DFT results

B2 FeTi | PET-OMat-S (machine-learned potential) | heat of formation: -0.42 eV/atom [experimental value: formation enthalpy -45 kJ/mol (at 298 K, by solution calorimetry)]
IrSi [P6₃mc] | PET-OMAD-S (machine-learned potential) | heat of formation: -0.04 eV/atom [experimental value: IrSi (Pnma): formation enthalpy -128.8 kJ/mol, or -0.6675 eV/atom (powder, high-temperature direct synthesis calorimetry)]
MoReSe₃Te [P3m1] | rev-vdW-DF2 | heat of formation: -0.26 eV/atom
VW₂Ge₃Si₃ [Cm] | r²SCAN+SOC (remark: doubtful: it includes the strain energy of another functional's geometry) | heat of formation: -0.11 eV/atom
ordered In₀.₅Ga₀.₂₅Al₀.₂₅N [Aem2] | LDA (remark: doubtful: it includes the strain energy of another functional's geometry) | heat of formation: -0.85 eV/atom
TaSnS4 [P-6m2] | PBE+D3(BJ) | heat of formation: -0.66 eV/atom
MnCoPt₆ [P4mm] | PBEsol | heat of formation: -0.17 eV/atom
Ga₆P₃As₂Sb [P1] | MACE-MPA-0+D3(BJ) (machine-learned potential) | heat of formation: -0.31 eV/atom